Simulation summary

Crystal & Space group & Case & Method & Result & measured \\
\hline
TiO2 & Fd-3m & - & DFT (LDA) & V/N 23.7 Å³/atom & TiO2 (P42/mnm): volume 10.40 Å³/atom (diffraction) \\
Cd2SeTe & P3m1 & -1.5% biaxial strain in the (0001) plane & bond-order (force field) & energy relative to the unstrained structure 2.797 meV per atom; avg. in-plane stress (+ = tension) -1.080 GPa & - \\
MoTe₄W & Cm & 3 GPa & PBE+D3(BJ) & unit-cell parameter a 13.46 Å; cell parameter along the b axis 3.466 Å; c-axis length 6.005 Å; mass density 9.470 g/cc; mean nearest-neighbor separation 2.702 Å; minimum distance from Te to its nearest neighbors 2.700 Å & - \\
Ge₄SSeTe₂ & Pm & -0.5% equibiaxial strain in (010) & DFT (PBEsol) & first-shell Se bond distance (max.) 3.121 Å & - \\
kappa-phase CoMo₄Zr₉ & - & - & DFT (PBE) & net spin moment 0.00 μ_B/atom & - \\
CGeSi₆ & R3 & - & LAK & calculated band gap Eg 0.00 eV & - \\
Al₂NP & P3m1 & 5 GPa & DFT (LDA) & V/N 14.1 Å³/atom & - \\
O₉Pb₃Ti₂Zr & P4/mmm & - & SevenNet-l3i5 (machine-learned potential) & min. optical phonon freq. at Γ (imag. as negative) -238.9 cm^-1 & - \\
GeO₄Ti & Cmmm & - & PET-OMat-S+D3(BJ) (machine-learned potential) & V/N 10.1 Å³/atom & - \\
HfO₆Zr₂ & I4/mmm & - & DFT (PBEsol) & unit-cell parameter a 3.572 Å; c-axis length 15.15 Å; mass density 7.849 g/cc; mean nearest-neighbor separation 2.184 Å & - \\
monoclinic elemental selenium & P2₁/c & -1.5% equibiaxial strain in (001) & MACE-MPA-0+D3(BJ) (machine-learned potential) & energy relative to the unstrained structure 0.835 meV per atom; avg. in-plane stress (+ = tension) -0.289 GPa & - \\
Hf₃NbSe₈ & Pm3̄m & 4.5 GPa & CHGNet 0.3.0 (machine-learned potential) & V/N 22.7 Å³/atom & - \\